Calculated properties

Formula	Space group	System	observed	Functional	Remark	Result
HfNbO4	P-4m2, No. 115	-	-	MACE-MPA-0 (machine-learned potential)	-	lowest zone-center optical phonon frequency (negative if imaginary) 60.47 1/cm
Y2MgSe4	Fd-3m	-	-	PET-OMAD-S (machine-learned potential)	-	E_form -1.7 eV atom⁻¹
InTe	-	sheet	-	PBEsol	-	in-plane ⟨Y2D⟩ 43.49 N/m
FeMg3S8	R-3, No. 148	-	-	PET-OMat-S (machine-learned potential)	-	atomic volume 17 Å³/atom
Zr3N2O3	Cmcm, No. 63	biaxially strained by -1.2% in the (001) plane	-	PBE	-	lattice parameter along the a axis 4.014 angstrom; b lattice parameter 10.56 angstrom; c lattice constant 10.79 angstrom; density ρ 5.075 g/cm³; average nearest-neighbor distance 2.094 angstrom; min. O–1NN distance 2.074 angstrom
wurtzite GaP	P63mc	+1% uniaxial strain along [11-20], other dimensions held	GaP (wurtzite, P63mc): band gap 2.13 eV (nanostructure, 4 K)	GW (G₀W₀@PBE)	-	computed Eg (direct) 2.043 eV
AlGa3O6	R3, No. 146	+1.6% biaxial strain in (10-10), no Poisson relaxation	-	PBEsol	-	average electron effective mass 0.26 m_e
TaNb4CN4	P-6m2, No. 187	-	-	PBE	-	near-Fermi-level density of states (DOS, window half-width ≈ 0.2 eV) 0.302 states/eV per atom
Ba2GaTaO6	Fm-3m	-	-	SevenNet-l3i5+D3(BJ) (machine-learned potential)	-	bulk modulus B0 157 GPa
Cd3ZnTe2Se2	Cmm2, No. 35	-	-	revPBE+D3	-	orientationally averaged effective hole mass (harmonic average) 0.194 m_e
ZrO2	P42/nmc, No. 137	at 3 gigapascals	ZrO2 (tetragonal, P42/nmc) at ambient pressure: band gap 5.8 eV	HSE06	-	computed band gap Eg 5.7 eV
Ga2AlN3	P3m1, No. 156	at 8 gigapascals	Ga2AlN3 (alloy, P63mc): band gap 4.09 eV (film, photoluminescence peak)	PBE	-	computed band gap Eg 2.6 eV
NiPtAu2	P-6m2, No. 187	-	-	LDA (VWN)	-	computed band gap Eg 0.0 eV
NiPt	R-3m, No. 166	-	NiPt (disordered, Fm-3m): saturation moment per atom 0.25 μB (disordered, vibrating sample magnetometer)	PBE	-	magnetization M 0.5 μB/atom
Li4CaCdSn2	R-3m	-	-	PBEsol	-	bulk modulus B0 37 GPa
KLaSn2O6	P4/mmm, No. 123	uniaxial [001] strain of +3%	-	PBE+D3(BJ)	-	computed band gap Eg 1.1 eV
wurtzite BeSe	-	biaxially strained by -3% in the (0001) plane	-	PBE	-	atomic volume 16 Å³/atom
ZrMoCS	P-6m2, No. 187	P-6m2 atomic arrangement with 0% mixed pairs	-	PBE	doubtful: it includes the strain energy of another functional's geometry	total energy with respect to the P-6m2 configuration with 100% unlike-atom pairs 33.84 meV/atom
La2RuAlO6	P4/mmm, No. 123	-	-	SevenNet-0 (machine-learned potential)	-	bulk modulus B0 198 GPa
Li2Ag3In3	Cm, No. 8	biaxially strained by -1.5% in the (001) plane	-	PBE	-	lattice parameter along the a axis 8.707 angstrom; b lattice parameter 4.425 angstrom; c lattice constant 8.870 angstrom; density ρ 7.479 g/cm³; average nearest-neighbor distance 2.873 angstrom; min. In–1NN distance 2.847 angstrom
Li9Ge4	P63/mmc, No. 194	sheared by +3.38% between the [1-100] and [11-20] axes	-	PBE	-	near-Fermi-level density of states (DOS, window half-width ≈ 0.4 eV) 0.206 states/eV per atom; E_strained − E_unstrained 1.522 meV/atom; shear stress τ 0.975 GPa
HfO2	Pca21	-	HfO2 (P21/c): volume 11.53 Å³/atom (diffraction)	PET-MAD-S 1.6+D3(BJ) (machine-learned potential)	-	atomic volume 11 Å³/atom
WMoSe4	-	2D sheet, in-plane εxx = εyy = +2%	-	PBE0@PBE	-	ionisation energy 5.9 eV
WMo3Te8	P-6m2, No. 187	uniaxial [0001] strain of +1%	-	rev-vdW-DF2	-	computed band gap Eg 0.7 eV
CaGaSiH	P3m1, No. 156	-	-	r2SCAN	-	orientationally averaged effective hole mass (harmonic average) 0.392 m_e
MoVSe4	P-6m2, No. 187	-	-	rev-vdW-DF2	-	density ρ 6.316 g/cm³; average nearest-neighbor distance 2.516 angstrom; lattice parameter along the a axis 3.311 angstrom; c lattice constant 12.81 angstrom; avg. NN distance at the Se site (3 neighbors) 2.516 angstrom
CoNiAl2	P4/mmm, No. 123	biaxially strained by -2.4% in the (110) plane	-	PBE	-	lattice strain perpendicular to the (110) planes 4.124 %
LaMn4Zn8	I4/mmm, No. 139	-	-	PW91	-	magnetization M 0.8 μB/atom
SrHfC3N6	R3, No. 146	-	-	PBEsol	doubtful	orientationally averaged effective hole mass (harmonic average) 1.911 m_e
InGaSSe	R3m, No. 160	-	-	PBE+D3(BJ)	-	orientationally averaged effective hole mass (harmonic average) 0.247 m_e; VRH shear modulus G 18.35 GPa; polycrystalline Young's modulus (Hill) 45.85 GPa; elastic constant C11 83.57 GPa; elastic constant C12 23.85 GPa
KLiH2Te2	Pm	-	-	LDA+U	-	average electron effective mass 0.45 m_e
HfZr2CN2	P3m1, No. 156	biaxially strained by -3% in the (11-20) plane	-	PET-OMAD-S (machine-learned potential)	-	atomic volume 11 Å³/atom